According to PBEsol, the manganese aluminum lead silicide Mn2Al2PbSi (P4mm, no. 99) (ferromagnetic) (remark: doubtful: it includes the strain energy of another functional's geometry) has a ΔE_f of 0.03 eV/atom.

At the PBE+rVV10L level, In2AsSb (P4mm, no. 99) (initial symmetry Pmm2) shows a volume of 26.2 A^3/atom.

When unstrained MgO (rocksalt, Fm-3m) is measured, the highest zone-centre phonon is 396.5 cm⁻¹ (single crystal, 295 K, infrared reflectance). According to PBEsol, MgO (Fm-3m) (+2% uniaxial strain along [111]) (remark: without LO-TO splitting) has a highest phonon wavenumber at q = 0 (without LO–TO splitting) of 380 cm^-1.

In experiments on MnFeAs (P-62m) at ambient pressure, a = 6.263, c = 3.544 Å (diffraction). At the PBEsol level, the manganese iron arsenide MnFeAs (P-62m, no. 189) (under 6 GPa pressure) shows a unit cell dimension a of 6.141 angstrom, a c lattice constant of 3.336 angstrom, a ρ of 8.491 g/cc, a mean NN distance of 2.362 angstrom and a ⟨d⟩ from the Fe site to its 4 NNs of 2.307 angstrom.

At the PBEsol0 level, the indium gallium aluminum arsenide InGaAlAs3 (P3m1, no. 156) shows a calculated minimum direct band gap of 1.247 eV.

At the LDA level, CuSbF4 (R-3m, no. 166) (remark: doubtful) shows a hole conductivity effective mass (directional harmonic mean) of 5.104 mₑ.

According to PBEsol, the calcium tin molybdenum oxide CaSnMoO6 (P312, no. 149) has a ΔE_f of -2.19 eV/atom.

At the LDA level, Lu2GaScS6 (P-6m2) shows a ρ of 5.029 g/cc, a mean NN distance of 2.468 angstrom, a unit cell dimension a of 4.075 angstrom, a c lattice constant of 15.09 angstrom and a mean first-shell distance at the S site of 2.512 angstrom.

According to PBE+U, the barium manganese iron oxide Ba4MnFeO6 (Cc, no. 9) has a largest atomic spin magnetic moment of 4.440 Bohr magnetons.

Measurements on TiCo (Pm-3m) find a shear modulus of 54 GPa, a Young's modulus of 143 GPa and a Debye temperature of 400 K (from elastic constants, quoted from Siethoff). At the PBEsol level, intermetallic TiCo (Pm-3m, no. 221) (remark: not the ground state; doubtful) shows a G_H of 52.61 GPa, a Hill-averaged Young's modulus of 143.6 GPa, a ν_VRH of 0.364, a longitudinal acoustic velocity (polycrystalline average) of 5.936 km/s, a v_t (polycrystal) of 2.741 km/s and a θ_D from the mean sound velocity of 394.4 K.

According to PBE, the molybdenum manganese boride Mo3Mn3B4 (Pm, no. 6) has a ΔE_f of -0.44 eV/atom.

At the SevenNet-l3i5 (machine-learned potential) level, the strontium titanium manganese oxide Sr2TiMnO6 (P4/mmm, no. 123) ((001) biaxial strain, ε = -0.8%) (remark: not the ground state) shows an energy difference ΔE with respect to the unstrained lattice of 1.204 meV atom⁻¹ and an average in-plane stress (tensile positive) of -2.030 GPa.

According to PET-OMat-S (machine-learned potential), the tungsten chromium nitride WCr2N3 (P-6m2, no. 187) has a min. optical phonon freq. at Γ (imag. as negative) of 102.9 cm^-1.

According to PW91, TiSi2O6 (C222, no. 21) has a calculated minimum direct band gap of 4.304 eV.

According to PBEsol, CdBe3SeTe3 (Pmm2, no. 25) has a v_t (polycrystal) of 2.434 km/s and a θ_D from the mean sound velocity of 281.9 K.

According to PBEsol, Ag3Cu3Sn2 (Pm) (+1.5% biaxial strain in the (001) plane) has a longest center-to-vertex distance in the Sn coordination polyhedron of 3.032 angstrom and a relative change in the (001) interplanar spacing of -1.299 %.